Calculated properties

LiRh2As (Fm-3m); r²SCAN; unit cell dimension a: 5.884 Å; crystallographic density D_x: 9.380 g/cc; average distance from each atom to its closest neighbor: 2.548 Å; minimum distance between any two atoms: 2.548 Å
Pt4Se7Te (Cm); r2SCAN+rVV10 (remark: doubtful: it relaxed to a cell whose proportions differ from the given one's by over 8%); ΔE_f: -0.44 eV per atom
rutile (titania), neutral point defect V_O, 48-atom cell, O-rich; MACE-MPA-0 (machine-learned potential); formation enthalpy: 4.04 eV
In2GaAs2Sb (P3m1), neutral As-on-Ga antisite, 24-atom cell; RPBE (remark: doubtful); electronic DOS in a window of about ±0.4 eV centered on the Fermi energy: 0.106 states/eV per atom
delta-MoN (P63mc); LAK; electronic DOS in a window of about ±0.4 eV centered on the Fermi energy: 0.351 states/eV per atom
tricobalt boride (Pnma); DFT-LDA; electronic DOS in a window of about ±0.4 eV centered on the Fermi energy: 1.154 states/eV per atom; spin polarization around the Fermi energy: -46.97 %; largest local spin magnetic moment μ_spin: 1.084 μB; vs observed: ordered moment 1.116 μB (for Co, saturation magnetization)
Ti2Rh (I4/mcm), point defect Ag_Rh, 12.5% Ag; AM05; electronic DOS in a window of about ±0.4 eV centered on the Fermi energy: 1.528 states/eV per atom
Cd3SSe2 (Cm), neutral point defect V_S (site 2 of 2), 24-atom cell, from the pure elements; GGA-PBEsol; formation enthalpy: 2.71 eV
SnSiO4 (P-421m), neutral point defect V_Si, 24-atom cell; DFT-LDA; average nearest-neighbor outward relaxation at the defect site: 0.156 Å; largest atomic shift in the host crystal: 0.681 Å
In2PSb (R3m), neutral point defect V_In (next to 1 P and 3 Sb), 32-atom cell; GGA-PBEsol; average nearest-neighbor outward relaxation at the defect site: -0.488 Å; largest atomic shift in the host crystal: 0.551 Å
LaSi2NbO8 (I-4m2), (100) surface, 7.0 Å film; PBE0@PBE; calculated electronic band gap: 5.14 eV
InGa2Al3P3As3 (Cm); GFN1-xTB (tight binding); mean atomic volume: 22.6 Å^3/atom
TiSi (Cmmm), (010) surface, 8.2 Å film; r²SCAN; electronic DOS in a window of about ±0.2 eV centered on the Fermi energy: 0.737 states/eV per atom
In2Al2Se3Te3, sheet; GGA-PBEsol (remark: doubtful); electron affinity: 5.17 eV
NbMo2CN2 (P3m1), (11-20) surface, 8.8 Å film; GGA-PBE; electronic DOS in a window of about ±0.2 eV centered on the Fermi energy: 0.414 states/eV per atom
rocksalt titanium mononitride(001) slab (Fm-3m), 6.4 Å film; PW91; electronic DOS in a window of about ±0.2 eV centered on the Fermi energy: 0.417 states/eV per atom